We ran r2SCAN on Mg2HgSeTe2 (Cm) and found that its electron effective mass is 0.16 m_e.

We ran HSE06 on K2NiF4-type Ca2SiO4 (I4/mmm) and found that its volume is 10.6 Å³/atom. Experiment gives Ca2SiO4 (P21/c) a volume of 12.32 Å³/atom (diffraction).

We ran PBEsol on HfAgNiAl (P63mc) (on the lattice of HfPdNiAl) and found that its resistivity at 300 K is 33.0 μΩ cm.

When rhombohedral YCa2SbO6 (R3) is calculated with SG4, the electron effective mass is 0.46 m_e.